DFT results

Task: estimate the r²SCAN+U result for triclinic LiV4O10 (P-1, No. 2).
Answer: shear modulus G 30 GPa and E-modulus 76 GPa

Q: What does PBEsol give for Sc2InC MAX phase?
A: The theoretical energy gap is 0.00 eV.

Q: What does r2SCAN give for Cl at an interstitial site in cubic Ti4C3N (Pm-3m, No. 221)?
A: The M_tot(host cell + one Cl atom) − M_tot(host cell) is 0.00 μB.

Q: What does r²SCAN+rVV10 give for ZrCoSi (Pnma)?
A: The volume per atom is 14.7 Å³ per atom.

Q: What does r²SCAN+U give for triclinic Ca3Fe12CrTi16O48 (P1, No. 1) (remark: the magnetic order is undecided)?
A: The largest site-resolved magnetic moment is 3.44 μB, the spontaneous magnetization is 0.61 T and the ferromagnetic stabilization energy relative to the lowest competing magnetic order is -2 meV per magnetic atom.

Q: What does r²SCAN+rVV10 give for the (001) facet of monoclinic Tl2Pb2Te3 (C2/c, No. 15) (remark: perhaps lowered by a distortion)?
A: The surface energy is 0.30 J/m².

Q: What does r²SCAN+rVV10 give for the (110) facet of monoclinic Zn2Sn2As3P (C2, No. 5) (remark: may be polar)?
A: The surface energy is 0.96 J/m².

Task: estimate the r²SCAN+rVV10 result for tetragonal Cd5TeSe4 (I-4, No. 82).
Answer: ρ 5.65 g cm⁻³, energy above the lowest-energy combination of other phases 5 meV atom⁻¹ and cohesive energy Ec 2.66 eV atom⁻¹

Task: estimate the r²SCAN+rVV10 result for orthorhombic Y2Rh3Sn5 (Cmc21, No. 36).
Answer: net magnetic moment μ 0.00 Bohr magnetons per atom

Task: estimate the HSE06 result for orthorhombic BaErCuS3 (Cmcm, No. 63).
Answer: ρ 5.63 g cm⁻³ and energy above the lowest-energy combination of other phases -66 meV atom⁻¹

Measurements on NiWO4 (P2/c) find a band gap of 3.0 eV (monoclinic wolframite, powder, 300 K, optical absorption).
Task: estimate the HSE06 result for wolframite nickel(II) tungstate.
Answer: theoretical energy gap 3.92 eV

Q: What does r2SCAN give for orthorhombic Cu13Si2 (Cmcm, No. 63)?
A: The ρ is 8.47 g cm⁻³, the energy above the lowest-energy combination of other phases is 16 meV atom⁻¹, the cohesive energy Ec is 4.04 eV atom⁻¹ and the D(EF) is 0.29 per eV per atom.

Q: What does r2SCAN give for the (0001) surface of TmFe6Sn6 (P6/mmm)?
A: The surface energy is 1.00 J/m².

Q: What does the study of adsorption in HSE06 (starting from r²SCAN's structures) give for the (0001) facet of trigonal RuIr2Si2 (P-3m1, No. 164)?
A: The hydrogen adsorption energy calculated with the HSE06 hybrid functional is -0.483 eV.

Q: What does LDA give for interstitial He in Hf2S3 (C2/m)?
A: The binding energy of an extra helium atom to the host lattice is -0.38 eV, the lattice volume expansion due to a single helium interstitial is 4.6 Å^3 and the M_tot(host cell + one He atom) − M_tot(host cell) is 0.00 μB.

Q: What does r2SCAN give for orthorhombic ZrW15C16 (Fmm2, No. 42)?
A: The ρ is 14.92 g cm⁻³, the energy above the lowest-energy combination of other phases is 85 meV atom⁻¹, the cohesive energy Ec is 7.86 eV atom⁻¹ and the D(EF) is 0.25 per eV per atom.

Q: What does G0W0@HSE06 give for Bi2NiO6 (P42/mnm) (start: HSE06)?
A: The bandgap from single-shot GW on top of HSE06 is 0.67 eV, the spin-conserving Eg^dir (G0W0/HSE06) is 0.7 eV, the CBM spin splitting ΔE_CBM (G₀W₀/HSE06) is 0.00 eV and the exchange splitting of the valence band maximum from G0W0 on top of HSE06 is 0.00 eV.

Q: What does HSE06 give for trigonal Ca2MgO3 (P-3m1, No. 164)?
A: The theoretical energy gap is 5.74 eV.

Q: What does r2SCAN give for the (150) facet of orthorhombic SrMg4Ag (Cmcm, No. 63)?
A: The surface energy is 0.62 J/m².

In experiments on Li2SnTeO6 (Pnn2), the band gap is 4.0 eV.
Task: estimate the HSE06+D3 result for Li2SnTeO6 (Pnn2).
Answer: theoretical energy gap 4.55 eV

Q: What does r2SCAN give for cubic Sc3VO6 (Ia-3, No. 206)?
A: The weighted surface energy of the Wulff shape is 1.131 J/m², the fractional area of the dominant set of symmetry-equivalent faces on the Wulff polyhedron is 99 %, the Wulff shape flatness is 1, the elongation of the Wulff shape is 1, the degree of sphericity of the equilibrium crystal habit is 0.85 and the formation energy at a particle size of 5 nm is -3.421 eV atom⁻¹.

Q: What does band alignment in G0W0 (on r²SCAN's bands) give for the (010) facet of monoclinic BeAl2SiN4 (Pc, No. 7)?
A: The E_vac − E_VBM at the G0W0 level is 7.61 eV and the G0W0 electron affinity of the most stable surface is 0.32 eV.

Q: What does r2SCAN give for monoclinic NaGaP (C2/m, No. 12)?
A: The electronic contribution to the dielectric constant from r2SCAN is 9.32.

Task: estimate the r2SCAN result for tetragonal CaCo2Si3 (I4/mmm, No. 139).
Answer: enthalpy of formation -0.37 eV atom⁻¹